According to LDA, NaPVO4 (I-4) has a net spin moment of 0.43 μB/atom. According to optB88-vdW, VRuPt2 (P4/mmm) has a net spin moment of 0.07 μB/atom. At the r2SCAN level, EuMoCoP2 (I-4m2) (keeping the EuFeCoP2 lattice) shows a net spin moment of 1.72 μB/atom. According to r2SCAN, Ru2Co (P63/mmc) (keeping the Fe2Co lattice) has a net spin moment of 0.63 μB/atom. At the vdW-DF-cx level, ZrIrCoAl (F-43m) (+1.2% (001) biaxial strain) shows a net spin moment of 0.25 μB/atom. At the r2SCAN level, Fr2MnCl6 (Fm-3m) shows a net spin moment of 0.33 μB/atom. According to rSCAN, Mn2CoGa (F-43m) (+3.6% (001) biaxial strain, out-of-plane dimension fixed) has a net spin moment of 2.02 μB/atom. As measured, Mn2CoGa (F-43m) has a net moment of 0.512 μB/atom (at 2 K, by magnetometry, on a single crystal). According to optB88-vdW, TiAg2Au (I4/mmm) has a net spin moment of 0.12 μB/atom.